DFT results

Crystal	Symmetry	Case	Functional	Remark	Result	experiment
WS3	Pm-3m, no. 221	+2.4% biaxial strain in the (111) plane, other dimensions held	GFN1-xTB (tight binding)	-	energy difference ΔE with respect to the unstrained lattice 20.05 meV/atom; average in-plane stress (tensile positive) 4.907 GPa	-
GaInB2N4	Amm2, no. 38	-	MACE-MPA-0 (machine-learned potential)	-	lowest zone-center optical phonon frequency (negative if imaginary) 117.5 cm⁻¹	-
ZnLa	Pm-3m, no. 221	-	r2SCAN	-	atomic volume 26 A^3/atom	volume = 26.37 Å³/atom (diffraction)
InTaPCl	-	nanosheet, +1.5% biaxial strain in its plane	LDA	doubtful	conduction band minimum below the vacuum level 4.3 eV	-
Mg2GeO4	Fd-3m, no. 227	+2% biaxial strain in the (110) plane, other dimensions held	GLLB-SC	doubtful	hole effective mass (harmonic mean over directions) 1.217 m_0	-
cubic TiSrO3	Pm-3m, no. 221	-	LDA	-	atomic volume 12 A^3/atom	volume = 11.85 Å³/atom (diffraction)
corundum-type In2O3	-	-	HSE06@PBE	-	calculated band gap E_g 2.6 eV	band gap = 3.0 eV (corundum type, approximate)
ordered InP0.2As0.8	Cm, no. 8	-4.5% biaxial strain in the (001) plane	AM05	-	energy difference ΔE with respect to the unstrained lattice 35.33 meV/atom; average in-plane stress (tensile positive) -4.610 GPa	-